We ran CHGNet 0.3.0 (machine-learned potential) on BaLaSn2O6 (space group R32, rhombohedral) and found that its atomic volume is 15 Å3/atom.
When TiMn2 (space group P63/mmc, hexagonal) is calculated with MACE-MPA-0 (machine-learned potential), the E_f is -0.3 eV atom⁻¹. Experiment gives it a formation enthalpy of -87 kJ/mol (give or take 0.023, at 298 K, by drop calorimetry).
When Rb6Cl5Br (space group Cmmm, orthorhombic) is calculated with hybrid DFT (HSE06), the computed band gap E_g is 5.9 eV.
When a 2D sheet of Ga2Sb2S3Te3 is calculated with DFT (PBE), the computed direct band gap is 0.557 eV.
When GaB3N2P2 (space group Imm2) (+0.8% biaxial strain in the (010) plane) is calculated with PBE+D3(BJ), the atomic volume is 14 Å3/atom.
When MnGe3SSe3 (space group R3m, rhombohedral) is calculated with DFT (PBE) (remark: doubtful: the gap is so narrow that the bands may be inverted), the electron effective mass is 0.14 m0.
We ran SevenNet-l3i5 (machine-learned potential) on Mg3Cu2O5 (space group I4/mmm) and found that its shear modulus (VRH average) is 68.54 GPa, its VRH-averaged elastic modulus E is 180.3 GPa, its C11 is 274.3 GPa, its C12 is 90.49 GPa, its C13 is 130.5 GPa and its C33 is 215.1 GPa.
When ordered Ga0.5In0.5N (space group R-3m, rhombohedral) is calculated with DFT (PBEsol), the length of lattice vector a is 3.138 Å, the c is 15.45 Å, the density is 8.035 g cm⁻³, the mean nearest-neighbour (NN) spacing is 2.189 Å, the d_min(In–first shell) is 2.296 Å and the longest In–X distance (X = first-shell neighbor) is 2.296 Å.
When HfZr2TiN4 (space group Pmm2, orthorhombic) ((001) in-plane biaxial strain of -2%) is calculated with DFT (PBEsol), the atomic volume is 11 Å3/atom.
We ran DFT (PBEsol) on GaAlNAs (space group P3m1) (+2.4% uniaxial strain along [11-20]) and found that its length of lattice vector a is 3.517 Å, its c is 5.961 Å, its density is 4.750 g cm⁻³, its mean nearest-neighbour (NN) spacing is 2.079 Å, its d_min(Ga–first shell) is 1.968 Å and its longest Ga–X distance (X = first-shell neighbor) is 1.968 Å.
We ran DFT (LDA) on Y3BiO4Se2 (space group Amm2, orthorhombic) ((010) in-plane biaxial strain of -1%) and found that its computed direct band gap is 2.013 eV.
We ran PBE+D3 on Au3In2 (space group P-3m1, trigonal) and found that its density of electronic states g(E) within roughly 0.2 eV on either side of the Fermi level is 0.293 states/eV per atom.
We ran PET-OMAD-S (machine-learned potential) on copper silver selenide (AgCuSe) (space group P4/nmm, tetragonal) (+0.5% strain applied along the [110] axis) and found that its atomic volume is 17 Å3/atom. Measurements on unstrained AgCuSe (Pmmn) find a volume of 17.57 Å³/atom (diffraction).
We ran DFT (PBE) on pyrite-type tin dioxide and found that its shear modulus (VRH average) is 98.52 GPa, its VRH-averaged elastic modulus E is 252.0 GPa, its C11 is 314.7 GPa, its C12 is 127.3 GPa and its C44 is 101.9 GPa. In experiments on SnO2 (P42/mnm), the Young's modulus is 263 GPa (298 K). In experiments on SnO2 (cassiterite (rutile structure), P42/mnm), the shear modulus is 101.8 GPa (298 K, isotropic average).
We ran DFT (PBE) on La2NiIn5Ga5 (space group I-4m2, tetragonal) ((001) in-plane biaxial strain of -0.8%) and found that its lattice strain Δd/d_0 of the (001) planes is 0.589 %.
When Ni8In2Se (space group P4/mmm) (on the lattice of Pd8In2Se) is calculated with DFT (r2SCAN) (remark: doubtful), the density of electronic states g(E) within roughly 0.4 eV on either side of the Fermi level is 0.973 states/eV per atom.
We ran PBE+U on NaNiMn3O8 (space group Cm) and found that its atomic volume is 11 Å3/atom.
We ran DFT (r2SCAN) on Co3NiGe4 (space group R3, rhombohedral) (+1.6% biaxial strain parallel to (0001), zero out-of-plane strain) (remark: doubtful: the k-mesh, or the interpolation on it, may be too coarse) and found that its density of electronic states g(E) within roughly 0.2 eV on either side of the Fermi level is 0.429 states/eV per atom.
When Zr4HfC2N3 (space group I4/mmm, tetragonal) is calculated with DFT (r2SCAN), the density is 8.195 g cm⁻³, the mean nearest-neighbour (NN) spacing is 2.303 Å, the length of lattice vector a is 3.270 Å, the c is 23.10 Å and the average distance from the Hf site to its 6 nearest neighbors is 2.306 Å.
When LiVNBr (space group P-6m2, hexagonal) is calculated with DFT (LDA), the density of electronic states g(E) within roughly 0.2 eV on either side of the Fermi level is 0.522 states/eV per atom, the DOS spin polarization near E_F is -15.69 % and the largest local spin magnetic moment μ_spin is 0.735 μ_B.
We ran PET-OMat-S+D3(BJ) (machine-learned potential) on MgZnIn4O8 (space group F-43m) (at 3 GPa) and found that its atomic volume is 13 Å3/atom.
We ran DFT (PBEsol) on In2AlP3 (space group P3m1, trigonal) and found that its C33 is 137.7 GPa, its C44 is 31.37 GPa, its Poisson's ratio (Hill) is 0.288, its estimated Vickers hardness (empirical correlation) is 5.403 GPa, its isotropic aggregate V_P is 5.422 km/s and its aggregate shear-wave velocity V_S is 2.958 km/s.
We ran HSEsol on FeGa2Te4 (space group P-42m, tetragonal) ((001) in-plane biaxial strain of +3%) (remark: not the ground state) and found that its largest local spin magnetic moment μ_spin is 3.421 μ_B.
When ordered Cs0.75Rb0.25 (space group Fm-3m, cubic) is calculated with CHGNet 0.3.0 (machine-learned potential), the atomic volume is 106 Å3/atom.